Compound  Space group  System  observed  Functional  Volume [Å³ per atom]
SiGe  R-3m  -1.5% biaxial strain in the (11-20) plane  -  LDA  20.1
Hf₅Sr  P2/m  +2.25% [010] uniaxial strain  -  PBEsol  24.3
zinc-blende CdTe  -  +0.5% [111] uniaxial strain  unstrained CdTe (F-43m): volume 34.01 Å³/atom (diffraction)  PBEsol  34.3
GeBi4Te7  P-3m1  at 4 GPa  -  GFN1-xTB (tight binding)  27.5
O₇ScSi₂Y  C2  +2% [100] uniaxial strain  -  PBE+D3(BJ)-ATM  12.3
O₃SiZn  C2/m  +3% [010] uniaxial strain  unstrained O3SiZn (C2/c): volume 11.05 Å³/atom (diffraction)  r²SCAN  9.6
zinc-blende SZn  F4̄3m  -  volume 19.09 Å³/atom (diffraction)  PET-OMat-S+D3(BJ) (machine-learned potential)  19.5
NRuW  P4/nmm  +2.4% [100] uniaxial strain  -  PBEsol  11.5
CuMnP  P4/nmm  -2.4% uniaxial strain along [100]  -  PBE  12.4
CoRuSi₃  P4̄c2  -  -  PBE  13.2
As₂Ga₃P  Cm  -1.2% [001] uniaxial strain  -  PBE  22.6
Mg₃S₅TeZn₃  P3m1  -  -  PBE  23.2